* AlGaPSb in R3m, #160: MACE-MPA-0 (machine-learned potential) bulk elastic modulus 59 GPa
* wurtzite SiC: DFT (PBEsol) bulk elastic modulus 223 GPa [experiment: SiC (phase not stated): bulk modulus = 224 GPa]
* AlSb, with the lattice vectors of GaSb: DFT (PBEsol) bulk elastic modulus 61 GPa [experiment: unstrained AlSb (F-43m): bulk modulus = 58.1 GPa]
* PbZrBa2O6 in P4/mmm, #123: SevenNet-0 (machine-learned potential) bulk elastic modulus 119 GPa
* LaB6 in Pm-3m: SevenNet-l3i5 (machine-learned potential) bulk elastic modulus 177 GPa [experiment: bulk modulus = 163.2 GPa (single crystal, 300 K, derived from measured elastic constants, sound velocity)]
* ordered In0.625Sc0.375N in P222, #16: SevenNet-l3i5 (machine-learned potential) bulk elastic modulus 126 GPa
* Au: LAK bulk elastic modulus 100 GPa [experiment: bulk modulus = 173 GPa]
* rock-salt NiH: MACE-MPA-0 (machine-learned potential) bulk elastic modulus 191 GPa [experiment: bulk modulus = 191 GPa (gamma2, fcc metal lattice with octahedral H (rocksalt), powder, 300 K, x-ray diffraction equation of state)]
* wurtzite GaAs in P63mc, #186: SevenNet-0 (machine-learned potential) bulk elastic modulus 58 GPa [experiment: GaAs (F-43m): bulk modulus = 74.9 GPa (300 K)]
* NaCl-type SnTe: DFT (r2SCAN) bulk elastic modulus 44 GPa [experiment: bulk modulus = 43.5 GPa (cubic, 300 K)]
* ZrSiO4 in F-43m, #216: SevenNet-l3i5 (machine-learned potential) bulk elastic modulus 103 GPa [experiment: ZrSiO4 (zircon, I41/amd): bulk modulus = 233.3 GPa (293 K, resonant ultrasound spectroscopy)]
* ordered Sc0.5In0.5N in P4/mmm, #123: DFT (PBE) bulk elastic modulus 177 GPa
* PtZnOSe in R3m: PET-OMat-S (machine-learned potential) bulk elastic modulus 88 GPa
* Nb5HfC5 in Cm, #8: PET-OMat-S (machine-learned potential) bulk elastic modulus 222 GPa
* sphalerite (ZnS): DFT (PBE) bulk elastic modulus 70 GPa [experiment: bulk modulus = 77.1 GPa (cubic)]
* L12 Al3Sc in Pm-3m, #221: DFT (PBEsol) bulk elastic modulus 92 GPa [experiment: bulk modulus = 99 GPa (L1_2, 298 K)]
* Sr2GaSbO6 in Fm-3m: PET-OMat-S (machine-learned potential) bulk elastic modulus 146 GPa
* GeSSe in P3m1, #156: PET-MAD-S 1.6+D3(BJ) (machine-learned potential) bulk elastic modulus 39 GPa
* ZnCdSn2O4 in P4/mmm, #123: DFT (PBEsol) bulk elastic modulus 126 GPa
* IrAs3 in Im-3, #204: PET-OMat-S (machine-learned potential) bulk elastic modulus 117 GPa [experiment: bulk modulus = 150 GPa (skutterudite)]
* Ba2LaCu2NbO8 in P4/mmm: MACE-MPA-0 (machine-learned potential) bulk elastic modulus 118 GPa
* ordered Mg0.25Zn0.75Se in Cm, #8: DFT (PBEsol) bulk elastic modulus 59 GPa
* MnSeO4 in Cmcm: MACE-MPA-0 (machine-learned potential) (remark: not the ground state) bulk elastic modulus 59 GPa
* fcc Co: LAK bulk elastic modulus 184 GPa [experiment: bulk modulus = 187 GPa (fcc)]
* ordered Cs0.5Rb0.5H in P4/mmm, #123: PET-OMAD-S (machine-learned potential) bulk elastic modulus 13 GPa
* cuprite-type Ag2O: RPBE bulk elastic modulus 57 GPa
* In2CuAg in P3m1, #156: MACE-MPA-0 (machine-learned potential) bulk elastic modulus 57 GPa
* 4H-Si in P63/mmc: DFT (PBEsol) bulk elastic modulus 94 GPa [experiment: Si (diamond, Fd-3m): bulk modulus = 97.83 GPa (single crystal, from stiffness constants)]
* InGaP2 in P-4m2, on the lattice of InGaAs2: DFT (r2SCAN) bulk elastic modulus 45 GPa
* AlIn2As3 in P3m1, #156, with the lattice vectors of In2AlSb3: DFT (PBEsol) bulk elastic modulus 18 GPa
* KNa2PS4 in I-42m: MACE-MPA-0 (machine-learned potential) bulk elastic modulus 23 GPa
* TaWCN in P31m: PET-OMAD-S (machine-learned potential) bulk elastic modulus 343 GPa